Simulation summary

crystal  space group  system  theory  remark  result  observed
Sn3Ge5Se5Te3  No. 8  V_Se^{×} (site 4 of 4), 32-atom cell, μi = μi(pure element)  DFT-HSE06  doubtful: it includes the strain energy of another functional's geometry  defect formation energy 2.3 eV  -
Ti3Nb2  I4/mmm  (001) surface, 7.3 Å film  PET-MAD-S 1.6 (machine-learned potential)  -  surface energy 1.8 J/m2  -
α-PbO2-type germanium dioxide  -  Ru_Ge, sublattice concentration 1/8  DFT-HSE06  -  theoretical widest gap near the Fermi level 1.998 eV; theoretical gap between filled and empty levels 1.998 eV; net spin moment of the cell 2 μB; largest spin moment on one atom 1.303 μB  undoped GeO2 (rutile, P42/mnm): band gap = 4.68 eV (10 K, optical absorption)
Co3Ru3MoW  No. 187  Fe_Ru, sublattice concentration 1/9  AM05  -  density of states within about 0.4 eV of the Fermi level 1.000 states/eV per atom  -
MgLa2Pt3Sn4  C222  Zn substituting for Sn (site 3 of 3), 1 in 12  DFT-r2SCAN  doubtful  substitution energy 0.8 eV  -
MgPd4Zn2Ga  P4/mmm  neutral Ga-on-Zn antisite (next to 4 Mg and 8 Pd), 32-atom cell  HSEsol  -  density of states within about 0.4 eV of the Fermi level 0.254 states/eV per atom  -
BiCa  No. 123  (110) surface, slab thickness = 5.2 Å  BEEF-vdW  -  surface energy 0.5 J/m2  -
BiAg5Sc6  No. 71  -  OFR2  -  density of states within about 0.4 eV of the Fermi level 0.935 states/eV per atom  -
WTa15  No. 221  Nb_Ta (site 1 of 4), sublattice concentration 1/30  r2SCAN+SOC  -  density of states within about 0.4 eV of the Fermi level 1.231 states/eV per atom  -
Li2KF3  No. 139  -  N12-SX  -  theoretical smallest direct gap 9.586 eV; hole mass (harmonic mean over directions) 2.178 m_e  -
GST124 (GeSb2Te4)  No. 166  (10-11) surface, slab thickness = 7.3 Å  DFT-PBEsol  -  work function 4.6 eV  -
Zn2Ni3W  No. 123  -  r2SCAN+rVV10  -  energy of formation -0.1 eV/atom  -
CoW3B3  No. 63  Nb_W (15-fold site), sublattice concentration 1/18  DFT (LDA)  -  density of states within about 0.4 eV of the Fermi level 0.443 states/eV per atom  -
Pt5Co3  No. 123  (110) surface, slab thickness = 9.5 Å  MEAM (force field)  -  surface energy 2.3 J/m2  -
Ni4ScAs2  No. 136  (001) surface, slab thickness = 3.7 Å  DFT-HSE06  doubtful: it includes the strain energy of another functional's geometry  surface energy 1.6 J/m2  -
Tl5F3Br2  C2/m  -  DFT-PBEsol  -  theoretical widest gap near the Fermi level 2.088 eV; theoretical gap between filled and empty levels 2.088 eV  -
Pb4Au2Sr3  No. 12  -  SOGGA  -  energy of formation -0.5 eV/atom  -
Zn3Mg2S4Se  No. 8  -  DFT-HSE06  -  theoretical widest gap near the Fermi level 3.281 eV; theoretical gap between filled and empty levels 3.281 eV  -
Y5S6  C2/m  -  DFT-r2SCAN  -  density of states within about 0.4 eV of the Fermi level 0.346 states/eV per atom  -
CdSbO3  No. 146  V_Sb^{×} (site 1 of 2), calculated in a cell of 30 atoms  DFT-r2SCAN  -  mean outward shift of the defect site's first shell of neighbours 0.032 Å; largest shift of a host atom 2.743 Å  -
Ba3Sb2P  P-62m  Sn substituting for Sb, 8.33% Sn  DFT-PBEsol  doubtful: the moment doesn't fit the electron count, so bands are partly filled on this k-mesh  theoretical gap between filled and empty levels 0.000 eV  -
Mo2Se3Te  Pm  W substituting for Mo (next to 2 Mo, 5 Se and 1 Te), 1 in 8  DFT-r2SCAN  doubtful: it includes the strain energy of another functional's geometry  substitution energy 0.4 eV  -
AlV4C2P  No. 187  (11-20) surface, slab thickness = 7.4 Å  OFR2  -  density of states within about 0.2 eV of the Fermi level 0.810 states/eV per atom  -
In2AlSe3  No. 1  2D form, 2-layer  HSE06+D3  -  theoretical band gap 2.4 eV  -